Calculated properties

| Compound | Space group | System | Theory | Remark | Result | experiment |
|---|---|---|---|---|---|---|
| InAlPSb | P-4m2 | -2% uniaxial strain along [100] | B3PW91 | - | calculated bandgap 1.1 eV | - |
| BaCa2F6 | P-3m1 | -1.6% (0001) biaxial strain | PET-OMAD-S+D3(BJ) (machine-learned potential) | - | ΔE vs. the undeformed cell 2.650 meV per atom; average in-plane stress (tensile positive) -1.829 GPa | - |
| W2MoSi6 | C222 | -2% (010) biaxial strain | HSE03 | doubtful: the gap is so narrow that the bands may be crossed or inverted | calculated E_g^dir 0.675 eV | - |
| ordered Hf0.75Zr0.25O2 | P-4m2 | +1.5% (100) biaxial strain | PBE0@PBE | - | calculated E_g^dir 7.089 eV | - |
| zinc germanium nitride | P3m1 | in the ZnSiN2 lattice | revPBE+D3(BJ) | without LO-TO splitting | highest phonon wavenumber at q = 0 (without LO–TO splitting) 860 1/cm | unstrained ZnGeN2 (Pna21): highest zone-centre phonon 785.9 cm⁻¹ (single crystal, polarized micro-Raman) |
| ordered Mg0.625Hg0.375S0.5Se0.5 | R3m | - | GGA-PBE | - | volume 26 A^3/atom | - |
| La2In | P6_3/mmc | +3% (0001) biaxial strain | r²SCAN | - | D(E) averaged from about 0.2 eV below to about 0.2 eV above E_F 1.416 states/eV per atom; ΔE vs. the undeformed cell 16.29 meV per atom; average in-plane stress (tensile positive) 2.532 GPa | - |
| Cu6PAs | P4/mmm | - | GGA-PBEsol | - | volume 12 A^3/atom | - |
| Mo2WS5Se | P3m1 | - | r²SCAN | - | calculated bandgap 0.8 eV | - |
| ZrFe4Al8 | I4/mmm | ferromagnetic | WC | - | D(E) averaged from about 0.4 eV below to about 0.4 eV above E_F 0.546 states/eV per atom; DOS spin polarization near E_F -17.66 %; largest local magnetic moment (spin contribution) 1.281 Bohr magnetons | - |
| In2GaP3 | P3m1 | - | GFN1-xTB (tight binding) | - | lowest optical phonon frequency at Γ (imaginary shown as negative) 42.99 1/cm | - |
| GaPN2O | Cm | +3% biaxial strain in the (001) plane | GGA-PBEsol | - | cell parameter a 5.503 Å; cell parameter along the b axis 9.057 Å; cell parameter along the c axis 4.994 Å; mass density 3.863 g/cm^3; mean nearest-neighbour distance 1.665 Å; shortest center-to-vertex distance in the P coordination polyhedron 1.570 Å | - |
| BaSrHfNbO6 | P4/nmm | - | GGA-PBEsol | doubtful: it includes the strain energy of another functional's geometry | formation energy -3.2 eV/atom | - |
| Na2CO3 | C2/m | -0.75% biaxial strain in the (001) plane | r²SCAN | without LO-TO splitting | highest phonon wavenumber at q = 0 (without LO–TO splitting) 1463 1/cm | Na2CO3 (C2/m): highest zone-centre phonon 1425 cm⁻¹ (film, 80 K, infrared absorption) |
| ordered Sn0.5Si0.5O2 | Cc | +2.4% [010] uniaxial strain | rigid-ion Morse (force field) | doubtful: it relaxed to a cell whose proportions differ from the given one's by over 8% | ΔE vs. the undeformed cell 2.171 meV per atom; stress along the uniaxial loading direction (positive for tension) 1.735 GPa | - |
| 4H-SiC | P63mc | - | GGA-PBEsol | - | lowest optical phonon frequency at Γ (imaginary shown as negative) 188.6 1/cm; mean electronic dielectric constant ε_∞ 7.209; static refractive index n(0) averaged over directions 2.685; optical anisotropy Δn (n_e − n_o) 0.059 | electronic permittivity 6.56 (4-layer polytype, in the basal plane, long-wavelength limit of Cauchy fit to measured indices), refractive index 2.712 (4H); SiC (4-layer polytype, P63mc): size of the birefringence 0.0543 (doped, at 584 nm, interference fringes in a prism) |
| VTeSe | - | sheet | LDA | - | D(E) averaged from about 0.2 eV below to about 0.2 eV above E_F 0.685 states/eV per atom; DOS spin polarization near E_F -0.96 %; largest local magnetic moment (spin contribution) 0.649 Bohr magnetons | - |
| scheelite-type KO4I | - | - | HSE06@PBE | - | calculated E_g^dir 4.466 eV | - |
| platinum diselenide | Pa-3 | - | GFN1-xTB (tight binding) | - | D(E) averaged from about 0.4 eV below to about 0.4 eV above E_F 0.470 states/eV per atom | - |
| GeHfO4 | P-6m2 | - | GGA-PBEsol | doubtful | volume 26 A^3/atom | GeHfO4 (I41/a): volume 10.34 Å³/atom (diffraction) |
| HfZrTiN3 | P3m1 | - | GGA-PBEsol | - | formation energy -1.9 eV/atom | - |
| tetragonal Ba122 | I4/mmm | -1.5% (110) biaxial strain | MACE-MPA-0 (machine-learned potential) | - | ΔE vs. the undeformed cell 4.119 meV per atom; average in-plane stress (tensile positive) -2.284 GPa | - |
| HfMoN2 | P-6m2 | +0.8% [1-100] uniaxial strain | GGA-PBEsol | - | cell parameter a 3.621 Å; cell parameter along the c axis 4.382 Å; mass density 10.16 g/cm^3; mean nearest-neighbour distance 2.082 Å; shortest center-to-vertex distance in the Hf coordination polyhedron 2.083 Å; longest Hf–X distance (X = first-shell neighbor) 2.191 Å | - |
| K2TaSbO6 | Fm-3m | - | GGA-PBEsol | - | lowest optical phonon frequency at Γ (imaginary shown as negative) 137.9 1/cm; mean electronic dielectric constant ε_∞ 4.554; static refractive index n(0) averaged over directions 2.134; optical anisotropy Δn (n_e − n_o) 0.000 | - |
| γ-germanium nitride | Fd-3m | - | GGA-PBE | - | volume 10 A^3/atom | - |
| Ir3PdFe3 | R3 | - | GGA-PBEsol | doubtful | net magnetic moment μ 1.2 μB per atom | - |
| SnGe3O8 | C2/m | -0.5% uniaxial strain along [001] | HSE06@PBE | - | calculated E_g^dir 3.418 eV | - |
| arsenic selenide | C2/m | - | SevenNet-l3i5+D3(BJ) (machine-learned potential) | - | volume 23 A^3/atom | volume 23.13 Å³/atom (diffraction) |
| ruthenium tetroxide | C2/c | (100) plane strained biaxially by +1.5%, remaining dimensions unchanged | r²SCAN | doubtful | hole eff. mass (directional harmonic avg.) 4.335 m_e | - |
| ordered TiMoSe0.5Te3.5 | P3m1 | -2.4% (0001) biaxial strain | rSCAN | - | calculated bandgap 0.0 eV | - |
| rutile tin dioxide | P4_2/mnm | [001]–[100] shear strain: +2.4% | GGA-PBEsol | - | ΔE vs. the undeformed cell 1.954 meV per atom; shear stress τ 2.134 GPa | - |
| WTaFe2 | Fm-3m | - | GGA-PBE | - | D(E) averaged from about 0.2 eV below to about 0.2 eV above E_F 0.831 states/eV per atom; mean Fermi velocity ⟨v_F⟩ 3.104 10⁵ m/s; DOS spin polarization near E_F 59.23 %; largest local magnetic moment (spin contribution) 1.535 Bohr magnetons | - |